DFT results

| Formula | Symmetry | Case | Theory | Remark | Result | experiment |
|---|---|---|---|---|---|---|
| Zn5S2Se3 | I-4m2 | (100) surface, 8.0 Å film | PBE+D3(BJ) | - | calculated smallest direct gap 1.973 eV | ZnS0.4Se0.6 (alloy, F-43m): band gap 2.83 eV (film, optical transmittance) |
| CdBr₂ | - | neutral Cd vacancy (V(Cd)) in a sheet, 36-atom cell, Br-rich | DFT (PBE) | - | defect formation enthalpy ΔHf 1.8 eV | - |
| RuO2 | P42/mnm | (100) surface, 11.2 Å film | DFT (PBEsol) | - | work function 5.7 eV | RuO2 (tetragonal, P42/mnm): work function 5.2 eV |
| Nb₃AlC₂ | P6₃/mmc | neutral Al vacancy (V(Al)), 48-atom cell, from the pure elements | r²SCAN+D3(BJ) | - | defect formation enthalpy ΔHf 3.5 eV | - |
| In₂AlSb₃(112̄0) surface | P3m1 | 9.1 Å film | DFT-LDA | - | electron affinity (EA) 4.0 eV | - |
| NbSe₂ | P6₃/mmc | two-dimensional (2D) nanosheet, 3 layers | DFT-LDA | - | work function 5.9 eV | NbSe2 (P63/mmc): work function 5.9 eV |
| orthorhombic CuTe | - | - | r²SCAN+D3(BJ) | - | average DOS within approximately ±0.4 eV of the Fermi level 0.348 states/eV per atom | - |
| Ag₅AuIn₂ | C222 | - | DFT (r2SCAN) | - | average DOS within approximately ±0.4 eV of the Fermi level 0.273 states/eV per atom | - |
| 1T-TiSe₂ | - | substitutional Ta impurity at the Ti site (Ta(Ti)), under -3.6% of biaxial strain in the (0001) plane, 1 in 9 | GFN1-xTB (tight binding) | doubtful: it relaxed to a cell whose proportions differ from the given one's by over 8% | average DOS within approximately ±0.4 eV of the Fermi level 0.798 states/eV per atom | - |
| wurtzite MgTe(112̄0) surface | - | 9.2 Å film | DFT (r2SCAN) | - | surface energy per unit area 0.4 J m⁻² | - |
| zinc-blende AlAs | F-43m | (110) surface, 4.0 Å film | vdW-DF | - | electron affinity (EA) 3.5 eV | AlAs (F-43m): electron affinity 3.5 eV (approximate value) |
| Ag₂BiNbO₆ | R3 | - | DFT (PBEsol) | - | ΔEf -1.2 eV/atom | - |